Within GW (G0W0 from PBE), ZrTiO4 (P-4m2) (at 6 GPa) is found to have a computed E_gap of 3.88 eV. In experiments on ZrTiO4 (alloy, Pbcn) at ambient pressure, the band gap is 3.65 eV (diffuse reflectance at room temperature).
Within PBEsol, orthorhombic ZnSiN2 (Pna21) (at 10 GPa) is found to have a computed E_gap of 3.76 eV.
Within r2SCAN+rVV10, ordered Hf₀.₅Ti₀.₅O₂ (#59) is found to have a computed E_gap of 2.70 eV. In the lab, Hf0.5Ti0.5O2 (orthorhombic, Pbcn) shows an optical gap of 3.42 eV (film, annealed, indirect allowed transition, XPS Hf:Ti 0.38:0.62, optical absorption).
Within B3LYP, BiSbSe₂Te (#160) (-1.2% (0001) biaxial strain) is found to have a computed E_gap of 1.03 eV. Measurements on unstrained BiSbSe2Te (tetradymite solid solution, R-3m) find a band gap of 0.3 eV (77 K, scanning tunneling spectroscopy).
Within SCAN, ordered Sn₀.₂₅Si₀.₇₅ (#156) is found to have a computed E_gap of 0.00 eV.
Within PBE, PbSnSbBi (#160) (at 1 gigapascals) is found to have a computed E_gap of 0.00 eV.
Ga₂AlN₃ (#9) was studied in PBE0@PBE, where its computed E_gap equals 4.24 eV. When Ga2AlN3 (alloy, P63mc) is measured, the band gap is 4.09 eV (film, photoluminescence peak).
Within HSE06@PBE, ordered Sr₀.₅Ca₀.₅F₂ (#227) is found to have a computed E_gap of 9.08 eV.
Within HSE06@PBE, a two-dimensional structure of ZrTe₂I₂ is found to have a computed E_gap of 1.85 eV.
H₄ScNF₄ (#140) (at 2 gigapascals) was studied in r2SCAN+D3(BJ), where its computed E_gap equals 6.85 eV.
Within HSE06, PbTiO2S (Pmm2) (at 3 GPa) is found to have a computed E_gap of 1.19 eV.
antifluorite Li₂Te (#225) was studied in HSE06@PBE, where its computed E_gap equals 3.16 eV.
Ca2ZrTiO6 (I4/m) was studied in PBE+U, where its computed E_gap equals 3.23 eV.
Within vdW-DF-cx, corundum-type Ga₂O₃ (-2.4% uniaxial strain parallel to [11-20]) is found to have a computed E_gap of 2.75 eV. Experimentally, unstrained Ga2O3 (α, corundum, R-3c) has a band gap of 5.1 eV.
CrNbS2O10 (P4) was studied in r2SCAN, where its computed E_gap equals 0.00 eV.
Within PBE, anatase-type ZrO₂ (#141) is found to have a computed E_gap of 4.00 eV. When ZrO2 (phase not stated) is measured, the band gap is 6.0 eV (298 K).
Within PBE, ordered W₀.₂₅Mo₀.₇₅S₂ (#187) (+2% (0001) biaxial strain) is found to have a computed E_gap of 0.62 eV.
Ti₂NbRu₃ (#123) was studied in PBE, where its computed E_gap equals 0.00 eV.
LaLuAl2O6 (P4/mmm) was studied in PBE, where its computed E_gap equals 3.23 eV.
Within LDA, Ag (R-3m) is found to have a computed E_gap of 0.00 eV. Measurements on Ag (Fm-3m) find a band gap of 0 eV (a metal, no gap).
RbBe₂BO₃F₂ (#155) was studied in PBE, where its computed E_gap equals 5.94 eV. Experimentally, it has an optical gap of 7.75 eV (UV absorption edge).
Within PBEsol+U, hcp Sc is found to have a computed E_gap of 0.00 eV. As measured, it has a band gap of 0 eV (a metal, no gap).
Hf₃Zr₃Al₆C₁₀ (#156) (+1.5% (11-20) biaxial strain) was studied in r2SCAN, where its computed E_gap equals 0.00 eV.
Within HSE06@PBE, ordered Mg₀.₅Zn₀.₅Te (#115) (+3% biaxial strain parallel to (001), zero out-of-plane strain) is found to have a computed E_gap of 2.12 eV.